DFT results

| crystal | space group | functional | result | experiment |
|---|---|---|---|---|
| NaY(CO3)2 | R-3 | HSE06 hybrid DFT | computed electronic band gap 6.52 eV | - |
| Cs4PdIBr | I212121 | r2SCAN+rVV10 | cell volume per atom 44.9 A^3/atom | - |
| Cs2O (cesium monoxide) | Pa-3 | DFT (PBE) | mass density 4.75 g cm⁻³; formation energy ΔEcp relative to the most competing phases 93 meV/atom; E_coh 2.40 eV/atom | Cs2O (R-3m): density = 4.65 g/cm³, cohesive energy = 179.6 kcal/mol (experimental atomization energy per formula unit) |
| KYCo2O6 | P4/mmm | r2SCAN meta-GGA | cell volume per atom 10.5 A^3/atom | - |
| MgHgF4 | Cmmm | HSE06 hybrid DFT | magnetic moment 0.00 μB per atom | - |
| Ti2Si | Fm-3m | DFT (PBE) | heat of formation -0.32 eV/atom | - |
| LaNiP | P63/mmc | r2SCAN meta-GGA | compression modulus 114 GPa | - |
| antiperovskite Sm3TlC | - | DFT (PBEsol) | energy to promote an f electron to empty band states (Hubbard-I limit) 5.2 eV | - |
| KPt2ScS6 | C2/m | r2SCAN meta-GGA | heat of formation -1.05 eV/atom | - |
| Li2CuN | Pna21 | r2SCAN meta-GGA | heat of formation -0.20 eV/atom | - |
| K3ScBi2 | Ibam | r2SCAN+rVV10 | heat of formation -0.65 eV/atom | - |
| NaAsF4 | P21212 | r2SCAN meta-GGA | magnetic moment 0.00 μB per atom | - |
| Y2Pd2Pb | P4/mbm | DFT (PBE) | computed electronic band gap 0.00 eV | - |
| RbNaCu2O4 | Pmmn | r2SCAN+rVV10 | cell volume per atom 15.4 A^3/atom | - |
| K2V3O8 | P1 | r2SCAN meta-GGA | heat of formation -2.53 eV/atom | - |
| Cs2Ni3Se4 | Fmmm | r2SCAN+rVV10 | computed lowest direct bandgap 1.04 eV | - |
| B2S2O9 | C2 | r2SCAN meta-GGA | cell volume per atom 11.1 A^3/atom | - |
| (H3O)2LiAl3F12 | R-3m | r2SCAN+rVV10 | heat of formation -2.79 eV/atom | - |
| TlHgO2Cl | C2/m | HSE06 hybrid DFT | computed electronic band gap 1.51 eV | - |
| RbCd2SnP3 | P42/mmc | r2SCAN meta-GGA | heat of formation -0.24 eV/atom | - |
| Ac3AgHfS7 | P63 | HSE06 hybrid DFT | computed electronic band gap 3.20 eV | - |
| KNaCdTe2 | P-1 | DFT (PBE) | mass density 3.88 g cm⁻³; E_coh 2.30 eV/atom | - |
| MgSn2F6 | P21/c | r2SCAN meta-GGA | formation energy ΔEcp relative to the most competing phases 27 meV/atom | - |
| TlSnI3 (thallium tin triiodide) | Imma | r2SCAN meta-GGA | heat of formation -0.59 eV/atom | - |
| Sr2CrRhO6 | Cmc21 | r2SCAN+U | max. atomic moment 1.88 Bohr magnetons; saturation magnetic polarisation Js 0.09 T; magnitude of the spin polarisation P at the Fermi energy 100 %; energy gain of the FM state over the most stable alternative spin configuration 22.9 meV per magnetic atom | - |
| calcite-type aluminium orthoborate | - | AFQMC on cohesion (against r2SCAN) | auxiliary-field quantum Monte Carlo correction to the cohesive energy -0.02 eV/atom | - |
| CeCo4B4-type erbium rhodium boride | - | DFT (PBE) | cell volume per atom 11.7 A^3/atom | volume = 11.48 Å³/atom (diffraction) |
| ZnVO2 | R-3m | r2SCAN meta-GGA | cell volume per atom 9.8 A^3/atom | - |
| CaNi3P6 | Pmma | r2SCAN meta-GGA | magnetic moment 0.00 μB per atom | - |
| LiMgAs | F-43m | an optimally tuned hybrid (PBE-based) | tuned short-range Hartree–Fock exchange fraction 31.6 %; spread Ω of the Wannier function used in the optimal tuning 3.05 Å² | - |
| Eu4Ti3O10 | I4/mmm | DFT (PBE) | magnetic moment 1.63 μB per atom | - |
| defect chalcopyrite zinc gallium sulfide | I-4 | DFT (PBE) | heat of formation -0.74 eV/atom | - |